Calculated properties

NbCu<sub>2</sub>(100) (I4/mmm, tetragonal), 4.1 Å film / DFT-PBEsol / density of states within about 0.2 eV of the Fermi level: 0.953 states/eV per atom
Mn<sub>3</sub>Co<sub>4</sub>Ga(100) (I4/mmm, tetragonal), 9.9 Å film / HSEsol (remark: doubtful: it includes the strain energy of another functional's geometry) / surface energy: 1.52 J/m2
TiAu<sub>3</sub>Zn<sub>2</sub>(110) (P4/mmm, tetragonal), 4.3 Å film / PBEsol+SOC (remark: doubtful: it includes the strain energy of another functional's geometry) / surface energy: 1.24 J/m2
1T-CrTe2 (P-3m1) / r2SCAN+rVV10 / net magnetic moment: 0.85 μB/atom; vs expt.: saturation moment per atom 0.7 μB (magnetisation)
Ca<sub>5</sub>Ir<sub>3</sub>O<sub>12</sub> (P-62m, hexagonal), Sn substituting for Ir (Sn<sub>Ir</sub>), 1 in 6 / r2SCAN+SOC / density of states within about 0.4 eV of the Fermi level: 0.369 states/eV per atom
NbAl<sub>8</sub> (R3m, rhombohedral), far pair / DFT-PBEsol (remark: doubtful: the cell, or its vacuum, may be too small for this result) / interaction energy of the pair (negative for attraction): 0.288 eV
YCo<sub>2</sub>Ga<sub>2</sub> (I4/mmm, tetragonal) / DFT-HSE06 / density of states within about 0.4 eV of the Fermi level: 0.354 states/eV per atom
K<sub>2</sub>PbSeTe (P2<sub>1</sub>/m, monoclinic), neutral Te-on-Se antisite (Te<sub>Se</sub>), 40-atom cell / DFT-r2SCAN / mean outward shift of the defect site's first shell of neighbours: 0.131 Å / largest shift of a host atom: 0.169 Å
Ca<sub>3</sub>WO<sub>6</sub> (R-3, rhombohedral), Br substituting for O (Br<sub>O</sub>) (site 2 of 2), 1 in 24 / DFT (LDA) (remark: doubtful: it includes the strain energy of another functional's geometry) / substitution energy: 3.85 eV
ZrTeHI (R3m, rhombohedral), free-standing 2D crystal, 4 layers / HSE06+D3(BJ) (remark: doubtful) / work function: 2.53 eV
Sc<sub>4</sub>ZrTi<sub>3</sub>Co<sub>8</sub> (Pm-3m, cubic) / DFT-PBEsol / shear modulus (Hill average): 61.92 GPa / Young's modulus (Hill average): 163.1 GPa / highest zone-centre vibration of the computed cell: 326.0 cm⁻¹ / energy of mixing from ScTiCo2 and ScZrCo2 in the Fm-3m structure: 7.703 meV/atom / Poisson's ratio (Hill average): 0.317 / longitudinal speed of sound in a polycrystal: 5.913 km/s
Sn2Ge9Si (P3m1) / DFT-r2SCAN / lattice constant a: 4.116 Å / lattice constant c: 20.11 Å